DFT results

vdW-DF-cx gives Tl₂Te₃ [Cc] a lattice constant a of 11.857 Å, a lattice constant b of 6.627 Å, a lattice constant c of 10.213 Å and a cell angle β of 123.02 degrees.
DFT-LDA gives L12 FeNi3 [Pm-3m] a lattice constant a of 3.447 Å. As measured, it has a = 3.552 Å (Cu3Au (L1_2) type, ordered state).
B3LYP predicts that marcasite-type OsP₂ [Pnnm] has a lattice constant a of 5.134 Å, a lattice constant b of 5.963 Å and a lattice constant c of 2.982 Å. As measured, it has a = 5.101, b = 5.902, c = 2.918 Å (diffraction, on the paper's own axes).
optB86b-vdW gives PrB₆ [Pm3̄m] a lattice constant a of 4.139 Å. Measurements on PrB6 (Pm-3m) find a = 4.134 Å (polycrystal).
revPBE+D3 gives cubic CaRbF₃ a lattice constant a of 4.518 Å. Measurements on it find a = 4.452 Å (cubic perovskite, X-ray powder diffraction).
AM05 predicts that α-MoNa₂O₄ has a lattice constant a of 9.168 Å. Experiment gives it a = 9.108 Å (298 K).
MS2 predicts that α-Bi₂O₃ [P2₁/c] has a lattice constant a of 5.842 Å, a lattice constant b of 8.130 Å, a lattice constant c of 7.455 Å and a cell angle β of 112.62 degrees. In experiments on it, a = 5.849, b = 8.166, c = 7.51 Å (monoclinic alpha, P21/c setting, on the paper's own axes).
DFT-LDA gives titanite-type CaSi₂O₅ a lattice constant a of 6.281 Å, a lattice constant b of 8.319 Å, a lattice constant c of 6.510 Å and a cell angle β of 113.29 degrees. As measured, it has a = 6.342 Å (single crystal, single-crystal X-ray diffraction at room pressure, on the paper's own axes).